formula & space group & theory & remark & cell volume per atom [Å³ per atom] & experiment \\
\hline
CsK2HSe2O8 & #8 & r²SCAN & - & 17.1 & - \\
ScAgS2 & P3m1 & SCAN+rVV10 & - & 20.6 & - \\
MoPb3O8 & #71 & GGA-PBEsol & - & 14.1 & - \\
MgBe3Ge4P8 & #5 & r²SCAN & - & 18.6 & - \\
VRh & #123 & SG4 & - & 13.2 & volume = 13.58 Å³/atom (diffraction) \\
MgPtIn & #216 & GGA-PBEsol & - & 20.8 & - \\
Co2Ni3 & #139 & SevenNet-l3i5 (machine-learned potential) & - & 10.7 & - \\
Rb2ReBr6 & #225 & DFT-LDA & not the ground state & 29.0 & - \\
Ag2ClI & #122 & r²SCAN & - & 30.8 & - \\
Co12NiPd3 & #187 & EAM (force field) & - & 11.9 & - \\
NiPdTl12 & #139 & HSE & - & 27.4 & - \\
TaMo2C2 & #12 & r²SCAN & - & 12.0 & - \\
Pb4Si4Ge5C3 & #44 & GGA-PBEsol & - & 21.1 & - \\
MgBeZn2Te4 & #6 & HSE & - & 28.3 & - \\
Cs2Na4CuAgO4 & Cmmm & MACE-MPA-0+D3(BJ) (machine-learned potential) & - & 18.2 & - \\
Sr2ZrO4 & #55 & HSE & - & 14.9 & - \\
C3NH5Br & #2 & r2SCAN+rVV10 & - & 10.4 & volume = 10.66 Å³/atom (100 K, diffraction) \\
CaY2Cu6 & P6/mmm & r²SCAN & - & 18.5 & - \\
Fr2MgSeS & Ima2 & HSE & - & 37.3 & - \\
Zr2Ti3VN8 & #8 & GFN1-xTB (tight binding) & doubtful: it relaxed to a cell whose proportions differ from the given one's by over 8% & 8.9 & - \\
RhPd3As8 & #148 & GGA-PBEsol & - & 17.7 & - \\
PtNi3Al6 & #156 & r²SCAN & - & 14.2 & - \\
CaHgO2 & #12 & MACE-MPA-0+D3(BJ) (machine-learned potential) & - & 17.4 & - \\
TiSnSe4 & #12 & rVV10 & - & 25.0 & - \\
Sr2Ir2Sn & #15 & PET-OMAD-S (machine-learned potential) & - & 24.1 & - \\
La2MnGaO6 & #148 & r²SCAN & - & 11.9 & - \\
cubic spinel CdIn2O4 & - & MACE-MPA-0 (machine-learned potential) & - & 14.5 & volume = 13.75 Å³/atom (diffraction) \\
Fe5As4 & Imm2 & r²SCAN & - & 14.7 & - \\
TiCo5 & #65 & MEAM (force field) & doubtful: it relaxed to a cell whose proportions differ from the given one's by over 8% & 11.5 & - \\
Fe4Co3PtNi2 & P4mm & GGA-PBEsol & - & 11.4 & - \\
BaEu2Cu6Al3 & #12 & GGA-PBEsol & - & 20.2 & - \\
Mn8In & #139 & MACE-MPA-0 (machine-learned potential) & - & 12.3 & - \\